Simulation summary

Task: estimate the LDA result for Na$_2$GeS$_3$ in Cmc2$_1$ (at the lattice parameters of Ag$_2$GeS$_3$) (remark: doubtful).
Answer: harmonic mean of the directional hole effective masses 1.735 m₀

Task: estimate the PBE+U result for NiFe$_3$O$_6$ in Pc.
Answer: largest atomic spin magnetic moment 4.220 μB

Task: estimate the SevenNet-l3i5 (machine-learned potential) result for AlGaSc$_2$O$_6$ in P-6m2.
Answer: lowest q = 0 optical phonon frequency ν$_{opt}$ (minus sign if imaginary) 120.9 cm^-1

Task: estimate the PBEsol result for Co2GeSi in Pmn21.
Answer: magnetic moment 0.13 μB/atom

Task: estimate the PBE result for PtHfSi in F-43m.
Answer: bulk modulus K 161 GPa

Q: What does PBE give for LiAgGeO3 in Pmm2?
A: The CBM effective mass is 0.41 m₀.

Q: What does PBE0@PBE give for NbTaN$_2$ in C2 (-3.6% strain applied along the [100] axis) (remark: doubtful: the step to a band edge, which was taken from another method's bands, may not hold here)?
A: The computed band-gap energy is 1.66 eV.

Q: What does HSE06@PBE give for MoBaS$_4$ in I4$_1$/a (-2% strain applied along the [001] axis)?
A: The computed smallest direct gap is 2.118 eV.

Task: estimate the LDA result for β-quartz GeO$_2$ in P6$_2$22 (at p = 9 GPa).
Answer: mean atomic volume 14.5 Å³/atom
As measured, GeO2 (P42/mnm) at ambient pressure has a volume of 9.23 Å³/atom (diffraction).

Task: estimate the LDA result for Al$_2$NP in R3m (under biaxial strain of -1.5% in the (0001) plane).
Answer: mean atomic volume 14.4 Å³/atom

Task: estimate the LDA result for In3AlAs4 in Cm (+0.75% shear strain between [001] and [010]).
Answer: elastic strain energy 0.155 meV atom⁻¹ and τ 0.259 GPa

Q: What does r2SCAN give for Cd$_3$S$_2$Se in P-3m1?
A: The mean atomic volume is 21.2 Å³/atom.